## AlGa2BN4 (space group P-42m)
r²SCAN results
volume: 9.6 Å^3/atom

## SnGe13 (space group I-4m2)
GGA-PBEsol results
volume: 23.6 Å^3/atom

## AlPtTa (space group F-43m)
GGA-PBEsol results
volume: 18.1 Å^3/atom

## LiH (space group R3m), (0001) biaxial strain, ε = -3%
TPSSh results
volume: 7.3 Å^3/atom
expt.: unstrained LiH (Fm-3m): volume 8.16 Å³/atom (diffraction)

## GaIn2AsSb2 (space group P-4m2)
GGA-PBEsol results
volume: 30.4 Å^3/atom

## Ca4RbKCs2Sb4 (space group I4mm), under uniaxial strain of -1.5% in the [100] direction
MACE-MPA-0 (machine-learned potential) results
volume: 40.8 Å^3/atom

## Sc2PdGa3 (space group P3m1)
HISS results
volume: 18.0 Å^3/atom

## Ga2TeSe (space group P-6m2), under uniaxial strain of +1.2% in the [11-20] direction
rVV10 results
volume: 28.7 Å^3/atom